Bulk modulus: theory against experiment

cubic perovskite CsCaF3: calculated: GGA-PBEsol 53.77 GPa; r²SCAN 55 GPa; LDA 65.65 GPa | expt.: 50.9 GPa (from measured elastic constants)
pyrite-type MnSe2 (Pa-3): calculated: r²SCAN 56 GPa | expt.: 56.1 GPa (powder, synchrotron X-ray diffraction in a diamond-anvil cell)
inverse spinel Fe3O4: calculated: LDA 159 GPa; AM05 178 GPa; GGA-PBE 170 GPa | expt.: 181 GPa (magnetite, single crystal, isothermal, diamond anvil cell XRD)
kieserite-type CoSO4·H2O: calculated: r²SCAN+U 60.9 GPa | expt.: 53 GPa (single crystal, 295 K, single-crystal XRD in a diamond anvil cell)
beta-Sb2O3: calculated: r²SCAN 24 GPa; r²SCAN+rVV10 33 GPa | expt.: 40 GPa (orthorhombic beta (valentinite), powder, 300 K, synchrotron XRD in diamond anvil cell); 27 GPa (powder, high-pressure X-ray diffraction)
hexagonal Ti5Si3: calculated: LDA 157 GPa; HSE 157 GPa; GGA-PBEsol 150 GPa | expt.: 140 GPa (single crystal, Hill average of elastic constants measured by resonance)
orthorhombic perovskite NaZnF3: calculated: r²SCAN 79 GPa | expt.: 64.98 GPa (powder, synchrotron X-ray diffraction in a diamond anvil cell)
3R-MoS2 (R3m): calculated: r²SCAN+D4 55 GPa; LDA 67.44 GPa; PBE+D3(BJ) 62.85 GPa | expt.: 49 GPa (3-layer polytype, powder, 300 K, synchrotron X-ray diffraction)
Ti2GeC MAX phase (P63/mmc): calculated: r²SCAN 166 GPa; HSE 173 GPa; PBE0 175 GPa | expt.: 211 GPa (MAX phase)
BN (P63/mmc): calculated: LDA 155.2 GPa; rVV10 134.6 GPa; r²SCAN 130 GPa | expt.: 27.4 GPa (hexagonal layered, AA' stacking, 300 K, high-pressure powder XRD in diamond anvil cell); 36.5 GPa (hexagonal (graphite-like), 300 K)
petedunnite (CaZnSi2O6) (C2/c): calculated: r²SCAN 118 GPa | expt.: 109.6 GPa (single crystal, high-pressure single-crystal X-ray diffraction)
antifluorite Na2S (Fm-3m): calculated: PBE0 30.1 GPa; GGA-PBEsol 29.59 GPa; HSE 30.2 GPa | expt.: 49.4 GPa (antifluorite)